Computed values

rock-salt OZn (0 0 1) surface [No. 225], d_slab = 10.7 Å by HSEsol -> calculated minimum vertical band gap 3.782 eV; vs measured: bulk OZn (wurtzite, P63mc): band gap = 3.2 eV
ordered AlP₀.₄As₀.₆ [No. 44] by HSE06@PBE -> calculated minimum vertical band gap 2.126 eV
CeO₂ [No. 141] by HSE -> calculated minimum vertical band gap 3.546 eV; vs measured: CeO2 (cubic fluorite, Fm-3m): smallest direct gap = 3.27 eV (powder, UV-vis absorption)
9R-SZn (112̄0) surface, d_slab = 5.8 Å by RPBE+U -> calculated minimum vertical band gap 3.051 eV; vs measured: bulk SZn (zincblende, F-43m): band gap = 3.68 eV (300 K)
Mg2CdZnS4 [R-3m], (11-20) surface, 3.7 Å film by LAK -> calculated minimum vertical band gap 3.251 eV
delafossite AgInO₂ (112̄0) surface [No. 166], d_slab = 8.2 Å by GGA-PBEsol -> calculated minimum vertical band gap 0.460 eV; vs measured: bulk AgInO2 (3-layer polytype, R-3m): smallest direct gap = 3.0 eV (powder, diffuse reflectance)
CuLaOSe (1 0 0) surface [No. 129], d_slab = 6.1 Å by GGA-PBEsol -> calculated minimum vertical band gap 1.037 eV; vs measured: bulk CuLaOSe (P4/nmm): band gap = 2.8 eV (powder, diffuse reflectance absorption edge)
ordered Zr₀.₅Ti₀.₅O₂ (1 1 0) surface [No. 12], d_slab = 11.0 Å by r²SCAN -> calculated minimum vertical band gap 3.729 eV; vs measured: bulk Zr0.5Ti0.5O2 (alloy, Pbcn): band gap = 3.65 eV (diffuse reflectance at room temperature)